Simulation summary

CaC2-type barium dioxide, -1.5% uniaxial strain along [110] by HSE06@PBE → theoretical band gap 3.91 eV
NaI (space group Fm-3m), at 4 GPa by DFT (r2SCAN) → volume 28.6 Å³ per atom; vs expt.: NaI (Fm-3m) at ambient pressure: volume = 33.90 Å³/atom (diffraction)
TiTaSi4 (space group F222), -3% biaxial strain in the (001) plane by DFT-PBE → density of states within about 0.2 eV of the Fermi level 0.292 states/eV per atom, energy relative to the unstrained cell 31.73 meV/atom, mean in-plane stress, positive in tension -12.21 GPa
Zr2MoRh3 (space group R-3m), +1.5% biaxial strain in the (0001) plane by DFT-PBE → volume 17.4 Å³ per atom
InAl5N6 (space group R32) by DFT-PBE (remark: without LO-TO splitting) → highest zone-center phonon 786 cm⁻¹
HfNbTi2O8 (space group Cm), -0.75% biaxial strain in the (001) plane by SevenNet-l3i5 (machine-learned potential) → energy relative to the unstrained cell 1.284 meV/atom, mean in-plane stress, positive in tension -2.046 GPa
Bi8Te9 (space group R-3m), +2% biaxial strain in the (0001) plane by r2SCAN+D3(BJ) → lattice constant a 4.501 Å, lattice constant c 103.2 Å, density 7.762 g/cm³, mean distance to the nearest neighbour 3.113 Å, shortest distance from Te to its first shell of neighbours 3.079 Å, longest distance from Te to its first shell of neighbours 3.283 Å; vs expt.: unstrained Bi8Te9 (R-3m): a = 4.41, c = 103 Å (diffraction)
ordered Ge0.5Si2.5N4 (space group Pm), -1% biaxial strain in the (001) plane by PET-OMat-S (machine-learned potential) → energy relative to the unstrained cell 2.997 meV/atom, mean in-plane stress, positive in tension -4.415 GPa